## trigonal WSeS (tungsten sulfide selenide) (space group P-3m1), uniaxial strain ε = +1.2% along [1-100]
GFN1-xTB (tight binding) results
conduction-band effective mass: 0.55 m₀

## tetragonal BaMn2Sb2 (space group I4/mmm)
DFT-PBE results
remark: not the ground state
DOS near EF (about ±0.2 eV): 0.852 states/eV per atom
spin polarization near the Fermi level: -40.70 %
max. atomic spin moment ms: 3.423 μ_B
observed: ordered moment = 3.83 μB (for Mn, at 6 K, by neutron diffraction, on a single crystal)

## KYS2 (space group R-3m)
DFT-PBE results
cell volume per atom: 26 Å³/atom
observed: volume = 25.54 Å³/atom (293 K, diffraction)

## TaNb5Mo6Al4 (space group C2), -1.2% biaxial strain in the (001) plane
DFT (r2SCAN) results
cell volume per atom: 16 Å³/atom

## rhombohedral In2Ga3As5 (space group R3m), same cell size and shape as In2Ga3P5
DFT-PBEsol results
harmonic average of the effective mass of holes over crystal directions: 0.101 m₀

## monoclinic HfSn2SiO8 (space group C2/m)
hybrid DFT (HSE06) results
calculated lowest direct bandgap: 4.268 eV

## MnFeNi6 (space group P4/mmm)
DFT-PBE results
formation energy: -0.1 eV per atom

## SiGe (space group Ama2), +1.5% shear strain between [001] and [010]
DFT-PBE results
lowest q = 0 optical phonon frequency ν_opt (minus sign if imaginary): 68.10 cm^-1

## orthorhombic ZrW2TiSi4 (space group Pmm2)
PET-OMat-S (machine-learned potential) results
formation energy: -0.2 eV per atom

## hexagonal V6SnGe (space group P-6m2)
optB86b-vdW results
remark: doubtful: it includes the strain energy of another functional's geometry
formation energy: -0.1 eV per atom

## monoclinic WAl4 (space group Cm), uniaxial strain ε = +1% along [001]
DFT (r2SCAN) results
remark: doubtful
DOS near EF (about ±0.4 eV): 0.259 states/eV per atom

## trigonal Ga4Se3S (space group P3m1), P3m1 site ordering, fraction of unlike pairs = 0%
PET-MAD-S 1.6+D3(BJ) (machine-learned potential) results
formation energy: -0.7 eV per atom

## cubic Li2AgSn (space group F-43m)
rev-vdW-DF2 results
formation energy: -0.4 eV per atom

## monoclinic Y3Sc2InN6 (space group P2/m)
DFT (LDA) results
remark: doubtful: it includes the strain energy of another functional's geometry
formation energy: -1.8 eV per atom

## orthorhombic In4AlP5 (space group Imm2)
GFN1-xTB (tight binding) results
cell volume per atom: 25 Å³/atom

## monoclinic Ga3AlO6 (space group Cm)
DFT-PBEsol results
harmonic average of the effective mass of holes over crystal directions: 4.178 m₀

## rhombohedral PbHgTe2 (space group R-3m)
revTPSS results
remark: doubtful: it includes the strain energy of another functional's geometry
formation energy: -0.2 eV per atom

## TiPt2S2Se4, 2D sheet, uniaxially strained by +1% along a shortest lattice vector
DFT (r2SCAN) results
calculated lowest direct bandgap: 1.007 eV

## β-trisilicon tetranitride (space group P63/m), -2% biaxial strain parallel to (10-10)
DFT-PBE results
calculated electronic band gap: 4.3 eV
observed: unstrained Si3N4 (amorphous): band gap = 5.0 eV (stoichiometric)

## orthorhombic TaNb3N4 (space group Pmm2), uniaxial strain ε = -1.5% along [010]
HSE06@PBE results
calculated electronic band gap: 0.9 eV

## trigonal Co3NiSiPb (space group P3m1)
DFT-PBE results
total magnetic moment per atom: 0.4 μB per atom

## In3AuSn (space group Cm)
DFT-PBE results
cell volume per atom: 26 Å³/atom

## trigonal InBNAs (space group P3m1), at 1 gigapascals
r²SCAN+rVV10 results
calculated electronic band gap: 0.0 eV

## rhombohedral BaB2ZrO6 (space group R-3), -2% biaxial strain parallel to (0001)
PET-OMAD-S+D3(BJ) (machine-learned potential) results
cell volume per atom: 13 Å³/atom
observed: unstrained BaB2ZrO6 (R3c): volume = 13.07 Å³/atom (diffraction)

## ScInSi2O7 (space group C2), +1% uniaxial strain along [010]
DFT (LDA) results
energy relative to the unstrained structure: 0.429 meV per atom
uniaxial stress (tension positive): 1.177 GPa

## CdFe2O4 (space group I41/amd), +2% biaxial strain in the (001) plane
hybrid DFT (HSE06) results
remark: doubtful: the step to a band edge, which was taken from another method's bands, may not hold here
calculated lowest direct bandgap: 2.809 eV
observed: CdFe2O4 (alloy, Fd-3m): smallest direct gap = 2.1 eV (film, 130 nm, optical absorption)

## InSbTe3 (space group Cm), at 1 GPa
DFT (LDA) results
cell volume per atom: 29 Å³/atom

## ScInS3, 2D sheet
MACE-MPA-0 (machine-learned potential) results
remark: without LO-TO splitting
maximum zone-center phonon frequency (no LO-TO splitting): 410 cm^-1

## tetragonal BaAg2GeS4 (space group I-42m), +3% biaxial strain parallel to (001)
DFT-PBE results
cell volume per atom: 25 Å³/atom
observed: unstrained BaAg2GeS4 (I-42m): volume = 23.36 Å³/atom (diffraction)

## cubic Pb2ZrHfO6 (space group Fm-3m)
WC results
calculated electronic band gap: 2.3 eV

## BiSbTe3, 2D sheet, +1.5% in-plane uniaxial strain perpendicular to the shortest lattice vector
PBE+D4 results
energy relative to the unstrained structure: 1.181 meV per atom
uniaxial stress as force per unit width (positive for tension): 0.813 N/m

## hexagonal boron nitride, uniaxial strain ε = +2% along [11-20]
rev-vdW-DF2 results
c-axis length: 6.554 Å
ρ_calc: 2.270 g/cm³
average distance from each atom to its closest neighbor: 1.449 Å
shortest N–neighbor distance in the first coordination shell: 1.449 Å
maximum first-shell bond length around nitrogen: 1.466 Å
average transverse strain: -0.173 %
observed: unstrained BN (hexagonal (layered), P63/mmc): a = 2.504, c = 6.661 Å; unstrained BN (hexagonal, P63/mmc): density = 2.3 g/cm³